## VSn$_{2}$Se$_{6}$ [C2/m], +1% uniaxial strain along [010]
r2SCAN+D3(BJ) results
volume: 24.3 Å³ per atom

## LiFeN [Pmn2$_{1}$]
SevenNet-0 (machine-learned potential) results
volume: 9.3 Å³ per atom

## PtPdV$_{6}$Si$_{4}$ [Pm], -2% uniaxial strain along [010]
HSE results
volume: 13.2 Å³ per atom

## SnC (tin carbide) [P6$_{3}$mc], -1.6% uniaxial strain along [11-20]
optB88-vdW results
volume: 16.6 Å³ per atom

## Mg$_{2}$Cd$_{2}$S$_{3}$Se [C2]
HSE results
volume: 24.9 Å³ per atom

## Ti3Co4 [I4/mmm]
GGA-PBEsol results
volume: 12.6 Å³ per atom

## SbAlCl$_{6}$ [C2/m], +0.5% biaxial strain in the (010) plane
rev-vdW-DF2 results
volume: 29.3 Å³ per atom

## ordered Ba$_{0.5}$Sr$_{0.5}$O$_{2}$ [C2/m], at 4 GPa
GGA-PBEsol results
volume: 14.4 Å³ per atom

## InAlAs2 [P3m1], -3% biaxial strain in the (11-20) plane
LAK results
volume: 25.6 Å³ per atom

## CsKOsO$_{4}$ [I-4]
r²SCAN results
volume: 25.7 Å³ per atom

## Zr$_{5}$Ge$_{3}$ [P6$_{3}$/mcm], at 12 GPa
MACE-MPA-0 (machine-learned potential) results
volume: 18.3 Å³ per atom

## Ag$_{2}$Al$_{2}$STe$_{3}$ [P1], P1 order with 50% unlike pairs
SevenNet-0 (machine-learned potential) results
volume: 28.9 Å³ per atom

## RuCoIr$_{6}$ [P4/mmm]
GGA-PBEsol results
volume: 13.5 Å³ per atom

## CdIrNiGa [F-43m]
GGA-PBEsol results
volume: 14.2 Å³ per atom

## Cu2ZnGaTe4 [Fmm2]
GGA-PBEsol results
volume: 26.3 Å³ per atom

## Ag5Au2 [I4/mmm], +2% biaxial strain in the (100) plane
r2SCAN+D3(BJ) results
volume: 17.4 Å³ per atom

## ZnGeN$_{2}$ (zinc germanium nitride) [R3m]
r²SCAN results
volume: 11.6 Å³ per atom
lab value: ZnGeN2 (Pna21): volume = 11.40 Å³/atom (diffraction)

## NbTe$_{4}$ (niobium tetratelluride) [P4/mcc], -1.5% biaxial strain in the (100) plane
N12 results
volume: 27.6 Å³ per atom
lab value: unstrained NbTe4 (P4/mcc): volume = 27.67 Å³/atom (diffraction)

## SrIrRhO$_{6}$ [P-31c]
MACE-MPA-0 (machine-learned potential) results
volume: 14.5 Å³ per atom

## UFeGa$_{5}$ [P4/mmm], +1% uniaxial strain along [110]
GGA-PBEsol results
volume: 16.7 Å³ per atom

## InSb$_{2}$Se$_{4}$ [C2/m], C2/m order with 47% unlike pairs
r2SCAN+D3(BJ) results
volume: 26.5 Å³ per atom

## Co$_{2}$Pt$_{4}$AuCu [P4mm]
EAM (force field) results
volume: 13.7 Å³ per atom

## CsHBr$_{2}$ [I4/mcm]
HSE results
volume: 36.0 Å³ per atom

## Ga$_{4}$Al$_{4}$Te$_{3}$SeS$_{4}$ [P3m1], -1.5% uniaxial strain along [11-20]
HSE06+D3 results
volume: 25.7 Å³ per atom

## ZrW2TiC4 [C2/m], +1.6% biaxial strain in the (001) plane
GGA-PBEsol results
volume: 10.9 Å³ per atom

## GeSi$_{2}$ [P6$_{2}$22]
LDA results
volume: 15.7 Å³ per atom

## BiSbP2Te6 [Cm], -1.5% biaxial strain in the (100) plane
rev-vdW-DF2 results
volume: 30.0 Å³ per atom

## TiMoN$_{2}$ [R-3m]
optPBE-vdW results
volume: 10.0 Å³ per atom

## MgZn3Se4 [P-43m]
r²SCAN results
volume: 23.5 Å³ per atom

## Mo$_{2}$Ag$_{2}$CoAl$_{3}$ [P4mm]
HISS results
remark: doubtful
volume: 15.5 Å³ per atom

## L12 TiPt3 [Pm-3m], +0.5% uniaxial strain along [001]
rMS-RPBEl results
volume: 14.9 Å³ per atom
lab value: unstrained TiPt3 (Pm-3m): volume = 14.80 Å³/atom (diffraction)

## Sn$_{2}$C$_{5}$Si [Pmm2]
PET-OMat-S (machine-learned potential) results
volume: 13.1 Å³ per atom